DFT results

## InGaNAs (No. 156)
AM05 results
electronic DOS g(EF): 0.326 states/eV per atom
avg. Fermi velocity vF: 3.898 10⁵ m/s

## ordered In0.5Ga0.5Se (No. 186), biaxially strained by -1% in the (0001) plane
PET-OMat-S+D3(BJ) (machine-learned potential) results
energy difference ΔE with respect to the unstrained lattice: 1.562 meV per atom
average in-plane stress (tensile positive): -0.952 GPa

## rocksalt SiC (No. 225)
r²SCAN results
calculated density: 4.075 g cm⁻³
average nearest-neighbor distance: 2.014 Å
lattice constant a: 4.028 Å
minimum distance from Si to any other atom: 2.014 Å
measured: SiC (moissanite, hexagonal, Z = 6, P63mc): density = 3.218 g/cm³

## Rb2KVO8 (No. 121)
PBEsol results
frequency of the lowest Γ-point optical mode (negative values denote imaginary frequencies): 46.25 1/cm

## ordered Mg0.2Zn0.8O (No. 166), shear strain of +3.38% between the [0001] and [11-20] directions
PBE results
average nearest-neighbor distance: 2.128 Å
shortest Zn–neighbor distance in the first coordination shell: 2.133 Å
maximum distance from Zn to its first-shell neighbors: 2.221 Å

## SrAlGa (P-6m2)
r²SCAN results
frequency of the lowest Γ-point optical mode (negative values denote imaginary frequencies): 94.99 1/cm

## cubic perovskite CsGeBr3
HSE06 results
calculated minimum direct band gap: 1.327 eV

## antifluorite Mg2Ge (Fm-3m)
LDA results
incompressibility: 57 GPa
measured: bulk modulus = 54.6 GPa (single crystal, from measured single-crystal elastic constants)

## 1T-SnSe2 (No. 164), biaxially strained by +1% in the (0001) plane
vdW-DF results
energy difference ΔE with respect to the unstrained lattice: 1.711 meV per atom
average in-plane stress (tensile positive): 0.893 GPa

## TiMoAlC (P-6m2)
PET-OMAD-S (machine-learned potential) results
incompressibility: 158 GPa

## face-centered cubic Cu, biaxially strained by +3% in the (110) plane
EAM (force field) results
energy difference ΔE with respect to the unstrained lattice: 16.62 meV per atom
average in-plane stress (tensile positive): 7.272 GPa

## Al5InP6 (No. 157)
PBEsol results
cell volume per atom: 21 Å^3/atom

## ordered Ga0.25Al0.75P0.25As0.75 (No. 8), [010] axis strained uniaxially by -0.8%
PBE results
cell volume per atom: 23 Å^3/atom

## CrTiSiN (No. 160), biaxially strained by +2% in the (0001) plane
PBEsol results
lattice strain perpendicular to the (0001) planes: -1.676 %

## layered LiNbO2, biaxially strained by +2% in the (11-20) plane
PET-MAD-S 1.6 (machine-learned potential) results
energy difference ΔE with respect to the unstrained lattice: 6.933 meV per atom
average in-plane stress (tensile positive): 5.553 GPa

## epsilon-InSe, biaxially strained by -1.5% in the (0001) plane
PBE+D4 results
energy difference ΔE with respect to the unstrained lattice: 3.184 meV per atom
average in-plane stress (tensile positive): -1.193 GPa

## PtNi3Ge4 (No. 146)
PET-OMat-S (machine-learned potential) results
cell volume per atom: 14 Å^3/atom

## ordered Zr0.5Ti0.5O2 (No. 8), biaxially strained by +2% in the (001) plane
PBEsol results
maximum distance from O to its first-shell neighbors: 2.451 Å
lattice strain perpendicular to the (001) planes: -1.670 %

## ordered Si0.5Sn0.5 (No. 156)
PBEsol results
cell volume per atom: 27 Å^3/atom

## InGa5P3As3 (No. 156), under 4.5 GPa
GFN1-xTB (tight binding) results
cell volume per atom: 22 Å^3/atom

## K2NaGaP2 (Ibam), -1.5% uniaxial strain along [010]
HSE06@PBE results
calculated bandgap energy: 2.0 eV

## SrSc2TiO6 (No. 123)
PBEsol results
cell volume per atom: 12 Å^3/atom

## Ru3Ga4 (No. 12), biaxially strained by -1% in the (100) plane
PBEsol results
calculated bandgap energy: 0.0 eV

## HfTe2 (No. 227)
PBEsol results
remark: without LO-TO splitting
maximum zone-center phonon frequency (no LO-TO splitting): 170 1/cm